Computed values

* PdPb₂ (space group I4/mcm, #140): r²SCAN shear modulus 20 GPa, Young's modulus 54 GPa
* Cs₂Al₂O₃(O₂) (space group Cm, #8): r2SCAN+rVV10 energy of formation -2.45 eV/atom
* ScSbTe₃ (space group R3m, #160): r2SCAN+rVV10 bulk modulus 33 GPa
* Y12Ni6Tl (space group Im-3): r²SCAN energy of formation -0.33 eV/atom
* As₂Te (space group P3̄m1, #164): r2SCAN+D4 energy of formation 0.05 eV/atom
* Ta₅Co (space group C2/m, #12): r²SCAN bulk modulus 202 GPa
* high-temperature La₂WO₆: r²SCAN volume 15.1 Å³/atom; vs measured: volume 15.04 Å³/atom (298 K, diffraction)
* MnNi4Zn3 (space group R-3m), (01-18) surface: RPBE adsorption energy of S by RPBE -2.09 eV
* Cu2ZnSnS4 (space group I-4): r²SCAN shear modulus 32 GPa, Young's modulus 85 GPa
* CoPdGe₂ (space group Pmc2₁, #26): r²SCAN shear modulus 76 GPa, Young's modulus 193 GPa
* Co₆Ge₂Si (space group Amm2, #38), (131) surface: r²SCAN surface energy 1.57 J/m2
* dichromium boride (space group Fddd, #70), spin polarization neglected: r²SCAN energy of formation -0.22 eV/atom
* Y₃SbTe₂ (space group C2/m, #12): r2SCAN+rVV10 elongation of the equilibrium shape 1, flatness of the equilibrium shape 1.001, share of the equilibrium shape on its main form of face 67 %, mean surface energy of the equilibrium shape 0.62 J/m², formation energy of a 5 nm particle -1.371 eV per atom, sphericity of the equilibrium shape 0.81
* YPtGa₃ (space group Pnma, #62): r²SCAN net moment 0.00 μB/atom
* rock-salt indium(III) phosphide (space group Fm3̄m, #225): r²SCAN density 5.84 g/cm³, energy above competing phases 277 meV/atom, cohesive energy 2.99 eV/atom, states at Fermi level 0.56 per eV per atom; vs measured: InP (F-43m): cohesive energy 3.48 eV per atom; InP (zincblende, F-43m): density 4.78 g/cm³
* Sr₃Zn₄Ga₄ (space group Immm, #71): r²SCAN bulk modulus 50 GPa
* MgCdSe₂ (space group P4̄m2, #115): r2SCAN+rVV10, harmonic lowest optical phonon at Γ (negative if imaginary) by r2SCAN 59 cm⁻¹, highest phonon at Γ without the LO shift by r2SCAN 287 cm⁻¹, lowest phonon among the waves that double the cell (negative if imaginary) by r2SCAN 35 cm⁻¹, most imaginary phonon (negative, or 0 if there is none) by r2SCAN 0 cm⁻¹, top of the phonon spectrum by r2SCAN 322 cm⁻¹, mean phonon frequency by r2SCAN 158 cm⁻¹
* Pb₈Zr₇WO₂₄ (space group Pm3̄m, #221): r2SCANh largest atomic moment 0.83 μB, magnetisation 0.04 T
* chalcopyrite copper gallium selenide: derived from HSE06, and from the study of doping limits (r2SCAN+rVV10, against HSE06's band edges) span between the two doping limits 1.20 eV
* ScHf₅N₅ (space group C2/m, #12), Au at infinite dilution: LDA heat of solution of Au on Hf's site 3.51 eV, heat of solution of Au on Hf's site at saturation 4.84 eV, change of volume by one atom of Au on Hf's site 3.7 Å³
* EuNi₂Sb₂ (space group I4/mmm, #139), (116) surface: r2SCAN+rVV10 work function 3.98 eV
* WZnAl2 (space group I4/mmm), (112) surface, slab: large: r²SCAN adsorption energy of N by r2SCAN -1.65 eV
* In₅Bi₃ (space group I4/mcm, #140): LDA shear modulus 9 GPa, Young's modulus 26 GPa
* La₂Ni₃Ge (space group P6̄m2, #187): r²SCAN elongation of the equilibrium shape 1, flatness of the equilibrium shape 1.11, mean surface energy of the equilibrium shape 1.128 J/m², formation energy of a 5 nm particle -0.314 eV per atom, sphericity of the equilibrium shape 0.92